Task: estimate the vdW-DF-cx result for RbAuC2 in No. 123 (-1.5% uniaxial strain along [001]).
Answer: volume 25.3 Å³ per atom

Q: What does r²SCAN give for NaAgGa2S4 in No. 82?
A: The volume is 22.2 Å³ per atom.

Task: estimate the GGA-PBEsol result for Rb2Ag2SeTe in No. 187.
Answer: volume 31.1 Å³ per atom

Q: What does GGA-PBEsol give for Fe5Ga in C2/m (+0.8% uniaxial strain along [010])?
A: The volume is 11.4 Å³ per atom.

Task: estimate the HSE result for strontium metasilicate in No. 221.
Answer: volume 9.7 Å³ per atom
Experiment gives SrSiO3 (C2/c) a volume of 14.92 Å³/atom (293 K, diffraction).

Task: estimate the AM05 result for LaYAuZn in F-43m.
Answer: volume 23.6 Å³ per atom

Task: estimate the r²SCAN+D3(BJ) result for ZnSbS3 in No. 12.
Answer: volume 23.1 Å³ per atom

Q: What does vdW-DF3-opt2 give for In3As2 in No. 166?
A: The volume is 24.6 Å³ per atom.

Q: What does GGA-PBEsol give for Cu2ZnSiSe2Te2 in No. 42?
A: The volume is 23.3 Å³ per atom.

Q: What does PET-OMat-S (machine-learned potential) give for monoclinic copper germanium sulfide (+1.5% biaxial strain in the (010) plane)?
A: The volume is 19.1 Å³ per atom.

Task: estimate the r²SCAN result for BaSr2O3 in No. 71.
Answer: volume 19.5 Å³ per atom

Q: What does r²SCAN give for TaNbPd4 in No. 12?
A: The volume is 15.6 Å³ per atom.